DFT results

Compound, Symmetry, Case, Method, Remark, Result, observed
Cs2Li2RhO4, Immm, +3% biaxial strain in the (001) plane, r2SCAN meta-GGA, -, volume 17 Å^3/atom, -
ZrRuFeSn, P-43m, -, SevenNet-l3i5 (machine-learned potential), -, formation energy from the elements -0.3 eV per atom, -
V2GaB, P63/mmc, on the lattice of V2GaC, r2SCAN+SOC, -, "near-Fermi-level density of states (DOS, window half-width ≈ 0.2 eV) 0.310 states/eV per atom", -
Y2FeC, Immm, no spin, DFT-LDA, -, "near-Fermi-level density of states (DOS, window half-width ≈ 0.4 eV) 0.936 states/eV per atom", -
Ag2HfSe3, C2/m, -, HSE06 hybrid DFT, -, "calculated direct gap Eg,dir 1.728 eV", -
monoclinic CaGe2O5, -, -1.2% biaxial strain in the (100) plane, r2SCAN meta-GGA, -, calculated band gap 3.6 eV, -
Pt3AgCu4, Pmm2, -3% uniaxial strain along [010], r2SCAN meta-GGA, -, distance from Cu to its farthest first-shell neighbor 2.905 angstrom; mean transverse normal strain 1.305 %, -
InGaAl4As4P2, Cm, on the lattice of InGaAl4Sb4P2, B3PW91, -, calculated band gap 1.3 eV, -
Zn2PN3, Cmc21, +2.4% uniaxial strain along [100], HSE06 hybrid DFT, -, calculated band gap 4.1 eV, "unstrained Zn2PN3 (Cmc21): band gap 3.7 eV (powder, diffuse reflectance)"
Cd7HgS7Se, R3m, +2% uniaxial strain along [0001], r2SCAN meta-GGA, -, volume 26 Å^3/atom, -
scandium disilicide (ScSi2), I4/mmm, -, PET-OMat-S (machine-learned potential), -, structural energy difference relative to the Cmcm form 226.3 meV atom⁻¹, -
1T-platinum diselenide, -, -, rev-vdW-DF2, -, "near-Fermi-level density of states (DOS, window half-width ≈ 0.2 eV) 0.278 states/eV per atom; average Fermi velocity 4.367 10⁵ m/s", -
K2NbCl2Br4, C2/m, -, MACE-MPA-0 (machine-learned potential), -, volume 33 Å^3/atom, -
GdNiBi2, P4/nmm, -, DFT (PBEsol), -, volume 23 Å^3/atom, -
CsCdCoH6, P312, -, AM05, -, formation energy from the elements -0.1 eV per atom, -
Nb10Mo, C2/m, at 8 GPa, r2SCAN meta-GGA, -, lattice constant a 13.31 angstrom; lattice parameter b 4.623 angstrom; cell parameter along the c axis 7.007 angstrom; volumetric mass density 9.077 g/cc; average distance from each atom to its closest neighbor 2.755 angstrom; shortest Mo nearest-neighbour distance 2.735 angstrom, -
Cu5Ge, C2/m, -, WC, -, calculated band gap 0.0 eV, -
HfAlPd6, P4/mmm, -, HSE06 hybrid DFT, -, "near-Fermi-level density of states (DOS, window half-width ≈ 0.4 eV) 0.319 states/eV per atom", -
Ag7Ni2, I4/mmm, -, EAM (force field), -, frequency of the lowest Γ-point optical mode (negative values denote imaginary frequencies) 39.63 1/cm, -
Au2Al2S3Te, C2, -, HSE06 hybrid DFT, doubtful: two programs disagree under PBEsol, "calculated direct gap Eg,dir 2.425 eV", -
InGaAl8As4Sb6, Pm, -, WC, -, volume 27 Å^3/atom, -
V2RuNi2Si4, P3m1, -, DFT (PBEsol), -, volume 14 Å^3/atom, -
TaVP2O10, P4mm, at 4 GPa, HSE06 hybrid DFT, -, calculated band gap 2.9 eV, -
CaSn2Zn3O6, P4mm, -, HSE06+D3(BJ), doubtful, "calculated direct gap Eg,dir 1.857 eV", -
LuGa2, P6/mmm, -, r2SCAN+SOC, -, volume 19 Å^3/atom, -
CaInF6, Fm-3m, +3% biaxial strain in the (001) plane, r2SCAN meta-GGA, doubtful, E_strained − E_unstrained 12.56 meV atom⁻¹, -
Y2PdZnO6, R-3, -, r2SCAN meta-GGA, -, "calculated direct gap Eg,dir 1.993 eV", -
MgCdZn5O7, R3m, -, MACE-MPA-0 (machine-learned potential), without LO-TO splitting, highest-frequency Γ mode without LO–TO splitting 578 1/cm, -
CuCN2, P63/mmc, -, PET-OMat-S (machine-learned potential), without LO-TO splitting, highest-frequency Γ mode without LO–TO splitting 1935 1/cm, -
Pb2ZnGe2O7, P-421m, -, DFT (PBEsol), -, hole effective mass (harmonic mean over directions) 2.615 m₀, -
C10H2F2O2S2, C2/c, -, rVV10, -, shear modulus (VRH average) 3.80 GPa; Hill-averaged Young's modulus 10.42 GPa; Poisson's ratio νH in the Hill approximation 0.369, -
ordered PbS0.125Se0.875, P-6m2, -, DFT-LDA, -, hole effective mass (harmonic mean over directions) 0.231 m₀, -